Calculated properties

Within r²SCAN+rVV10, a neutral Se-site vacancy (VSe) (site 2 of 4) in PtSeTe (P3m1) (36-site supercell, all Δμ = 0 relative to the elemental phases) is found to have an E_f of 1.89 eV.
Within DFT-PBEsol, Pd substituting for Pt in Co7Pt (Fm-3m) (1 in 4) is found to have a DOS near EF (about ±0.4 eV) of 1.134 states/eV per atom, a spin polarisation in the vicinity of the Fermi level of -63.22 %, a total magnetic moment per cell of 48.32 μB and a highest spin moment of any atom of 1.799 μB.
F substituting for N (next to 3 Hf, 2 Ti and 1 Zr) in Hf5ZrTi2N4 (P1) (1 in 12) was studied in WC, where its DOS near EF (about ±0.4 eV) equals 0.496 states/eV per atom.
WRh (P4/mmm) was studied in WC, where its DOS near EF (about ±0.2 eV) equals 0.498 states/eV per atom and its average vF equals 7.166 10⁵ m/s.
Sc3ZnAl2 (P4/mmm) was studied in N12 (remark: doubtful: it includes the strain energy of another functional's geometry), where its formation energy per atom equals -0.42 eV per atom.
VRuRh4 (P2/m) was studied in DFT-HSE06, where its atomic volume equals 13.3 Å3/atom.
Within SG4, a (110) slab of MgTaNi2 (P4/mmm) (slab thickness = 8.7 Å) is found to have a DOS near EF (about ±0.2 eV) of 0.592 states/eV per atom.
Within r²SCAN+rVV10+SOC, BaSrTl4S4 (P2/m) is found to have an atomic volume of 29.6 Å3/atom.
B substituting for N in Nb2CN (Cmc21) (1 in 8) was studied in DFT-r2SCAN, where its unit-cell parameter a equals 5.726 angstrom, its unit cell dimension b equals 6.042 angstrom, its cell parameter along the c axis equals 5.234 angstrom, its average distance from the impurity site to the 6 nearest atoms equals 2.287 angstrom and its relative change in mean atomic volume equals 1.227 %.
A (001) slab of RbSrCl3 (Pnma) (slab thickness = 3.8 Å) was studied in r²SCAN+SOC (remark: doubtful: it includes the strain energy of another functional's geometry), where its surface energy γ equals 0.29 J/m2.
A (11-20) slab of TiTaZnC (R3m) (slab thickness = 7.7 Å) was studied in GAM (remark: doubtful: it includes the strain energy of another functional's geometry), where its surface energy γ equals 2.52 J/m2.
Within DFT-PBEsol, an Ag-for-Hg substitution (AgHg) in ordered Cd0.75Hg0.25Te (Amm2) (1 in every 4 substituted) (remark: doubtful) is found to have a substitution energy of 0.59 eV.
A thin film exposing the (10-10) face of Sr5Mg (approximately 12 Å in thickness, {11-20}-oriented with respect to the parent hexagonal axes) was studied in DFT-r2SCAN, where its work function φ equals 2.58 eV.
L12 SnNi3 was studied in DFT (LDA), where its computed electronic band gap equals 0.00 eV. Experiment gives SnNi3 (P63/mmc) a band gap of 0 eV (metallic, no gap).
Neutral interstitial Ti (Ti_{i}) in TiSn3S8 (R-3m) (24-site supercell, all Δμ = 0 relative to the elemental phases) was studied in DFT-PBEsol (remark: doubtful: a label or description may not fit the structure that was computed), where its E_f equals -3.55 eV.
The (11-20) surface of Sr3SSe2 (P-3m1) (10.8 Å film) was studied in HISS, where its EA equals 1.89 eV.
Within DFT (LDA), neutral interstitial B (B_{i}) in InB3N4 (P3m1) (32-site supercell, all Δμ = 0 relative to the elemental phases) (remark: doubtful: it includes the strain energy of another functional's geometry) is found to have an E_f of -0.08 eV.
A (010) slab of Y2PtSi (Amm2) (slab thickness = 4.0 Å) was studied in HSE12+SOC (remark: doubtful: this k-mesh is coarse for a metal), where its EA equals 1.76 eV.
The (010) surface of Y2ScAlO6 (P21/c) (5.5 Å film) was studied in HSE12, where its computed electronic band gap equals 4.99 eV.
Within DFT-r2SCAN, a (100) slab of gadolinium ditelluride (GdTe2) (P4/nmm) (slab thickness = 11.0 Å) is found to have a highest spin moment of any atom of 6.790 μB.
A Pb-for-Al substitution (PbAl) in Ga2AlSb3 (P31m) (1 in every 6 substituted) was studied in PET-MAD-S 1.6 (machine-learned potential), where its substitution energy equals 1.04 eV.
Within DFT-HSE06, a Sn-for-Al substitution (SnAl) (7-fold site) in Mg3Ag2Al7 (R-3m) (1 in every 28 substituted) is found to have a substitution energy of 0.46 eV.
Within DFT-r2SCAN, a neutral Ga-site vacancy (VGa) (site 5 of 5) in InGa5PSb5 (P3m1) (supercell of 36 atoms) (remark: doubtful: the moment doesn't fit the electron count, so bands are partly filled on this k-mesh) is found to have a total magnetic moment per cell of 0.769 μB and a highest spin moment of any atom of 0.099 μB.
A thin film exposing the (110) face of PdCd (≈11-Å-thick layer) was studied in DFT-PBEsol, where its DOS near EF (about ±0.2 eV) equals 0.422 states/eV per atom.